First-principles data

Compound	Symmetry	Case	Method	Remark	Result	experimental value
rhombohedral CGe2Si	R3m, No. 160	-	r2SCAN+rVV10	-	electronic density of states near the Fermi level (within about 0.2 eV) 0.094 states/eV per atom	-
orthorhombic MgPb	Pmma, No. 51	-1.5% biaxial strain parallel to (001)	revPBE	doubtful	electronic density of states near the Fermi level (within about 0.2 eV) 0.397 states/eV per atom	-
orthorhombic CHf2N2Nb	Imm2, No. 44	-	GGA-PBEsol	-	electronic density of states near the Fermi level (within about 0.2 eV) 0.320 states/eV per atom	-
CsTiSSe	Pmm2	-	GGA-PBE	-	electronic density of states near the Fermi level (within about 0.2 eV) 0.602 states/eV per atom; avg. Fermi velocity v_F 1.352 10⁵ m/s; electron spin polarization in an energy window around E_F 89.86 %; largest atomic spin magnetic moment 1.145 μ_B	-
tetragonal ordered Hf0.5Ti0.5N	P4/mmm, No. 123	using the HfZrN2 cell parameters	rSCAN	-	electronic density of states near the Fermi level (within about 0.2 eV) 0.466 states/eV per atom; avg. Fermi velocity v_F 6.633 10⁵ m/s	-
cubic Mg4N4Re	P-43m, No. 215	-	GGA-PBE	-	electronic density of states near the Fermi level (within about 0.2 eV) 0.438 states/eV per atom; electron spin polarization in an energy window around E_F 33.88 %; largest atomic spin magnetic moment 1.538 μ_B	-
rhombohedral FeNi	R-3m, No. 166	-	GGA-PBE	-	electronic density of states near the Fermi level (within about 0.2 eV) 0.909 states/eV per atom; avg. Fermi velocity v_F 3.432 10⁵ m/s; electron spin polarization in an energy window around E_F -62.39 %; largest atomic spin magnetic moment 2.551 μ_B; energy per atom referenced to the P4mm structure 46.77 meV per atom	FeNi (alloy, Fm-3m): ordered moment 2.6 μB (for Fe, neutron diffuse scattering)
trigonal S3TaTeW	P3m1, No. 156	-	GGA-PBEsol	-	electronic density of states near the Fermi level (within about 0.2 eV) 0.530 states/eV per atom	-
Al	Fm-3m	-	r²SCAN	-	electronic density of states near the Fermi level (within about 0.2 eV) 0.356 states/eV per atom; avg. Fermi velocity v_F 15.29 10⁵ m/s	-
monoclinic ordered Zr0.5Ti0.5Si	P21/m, No. 11	+1% biaxial strain parallel to (100)	GGA-PBE	-	electronic density of states near the Fermi level (within about 0.2 eV) 0.306 states/eV per atom; E(ε) − E(0) 2.846 meV per atom; mean in-plane stress (negative in compression) 2.865 GPa	-
TaTiSi	F-43m	-	MS2	-	electronic density of states near the Fermi level (within about 0.2 eV) 0.912 states/eV per atom; avg. Fermi velocity v_F 3.796 10⁵ m/s; electron spin polarization in an energy window around E_F -36.57 %; largest atomic spin magnetic moment 1.038 μ_B	-
monoclinic AsAuCu2SSe3	Cm, No. 8	+1.5% uniaxial deformation along [001]	GGA-PBE	-	electronic density of states near the Fermi level (within about 0.2 eV) 0.557 states/eV per atom; E(ε) − E(0) 0.348 meV per atom; uniaxial stress σ (positive in tension) 0.375 GPa	-
monoclinic Ge2Ni3RuSi2	Pm, No. 6	-3% (001) biaxial strain, out-of-plane dimension fixed	GGA-PBE	-	electronic density of states near the Fermi level (within about 0.2 eV) 0.249 states/eV per atom; E(ε) − E(0) 30.06 meV per atom; mean in-plane stress (negative in compression) -12.91 GPa	-
KLaCd2O4	P4/mmm	+0.5% uniaxial strain along [100]	PBE+D3	-	electronic density of states near the Fermi level (within about 0.2 eV) 0.088 states/eV per atom	-
rhombohedral Cr4N5V	R-3m, No. 166	-	GGA-PBEsol	doubtful	electronic density of states near the Fermi level (within about 0.2 eV) 0.935 states/eV per atom; largest atomic spin magnetic moment 2.184 μ_B	-
tetragonal Ni3Pt3Sn2	P-4m2, No. 115	-1.6% uniaxial deformation along [110]	GGA-PBEsol	doubtful	electronic density of states near the Fermi level (within about 0.2 eV) 0.388 states/eV per atom	-
orthorhombic CoGdNi4	Cmmm, No. 65	+1.5% uniaxial deformation along [100]	r2SCAN+rVV10	-	electronic density of states near the Fermi level (within about 0.2 eV) 0.715 states/eV per atom; electron spin polarization in an energy window around E_F -55.61 %; largest atomic spin magnetic moment 6.714 μ_B	-
tetragonal Al2CSbTl	P4mm, No. 99	-	GGA-PBEsol	-	electronic density of states near the Fermi level (within about 0.2 eV) 0.414 states/eV per atom	-
monoclinic CoGePtSi	Pm, No. 6	-	GGA-PBEsol	-	electronic density of states near the Fermi level (within about 0.2 eV) 0.248 states/eV per atom	-
NbCoCu	Imma	-2.4% uniaxial strain along [001]	r²SCAN	-	electronic density of states near the Fermi level (within about 0.2 eV) 0.907 states/eV per atom; electron spin polarization in an energy window around E_F 0.06 %; largest atomic spin magnetic moment 1.698 μ_B; E(ε) − E(0) 2.900 meV per atom; uniaxial stress σ (positive in tension) -3.055 GPa	-
orthorhombic ordered Sn0.5Ge0.25Si0.25	Pmm2, No. 25	-	GGA-PBE	doubtful	electronic density of states near the Fermi level (within about 0.2 eV) 0.058 states/eV per atom	-
trigonal In2PbSnSr2	P3m1, No. 156	using the Sr2In2GaPb cell parameters	GGA-PBE	-	electronic density of states near the Fermi level (within about 0.2 eV) 0.310 states/eV per atom	-
hexagonal close-packed lutecium	-	+3% (0001) biaxial strain, out-of-plane dimension fixed	optB88-vdW	-	electronic density of states near the Fermi level (within about 0.2 eV) 1.668 states/eV per atom; avg. Fermi velocity v_F 3.161 10⁵ m/s; E(ε) − E(0) 19.11 meV per atom; mean in-plane stress (negative in compression) 3.404 GPa	-
trigonal CSi5	P3m1, No. 156	-	GGA-PBEsol	-	electronic density of states near the Fermi level (within about 0.2 eV) 0.134 states/eV per atom; Drude plasma energy ħω_p averaged over directions 1.997 eV; Drude plasma frequency for light polarized in the basal plane 2.218 eV; Drude ħω_p (c-axis component) 1.458 eV; orientation-averaged ρλ product 53.88 10⁻¹⁶ Ω m²; basal-plane ρλ 44.66 10⁻¹⁶ Ω m²	-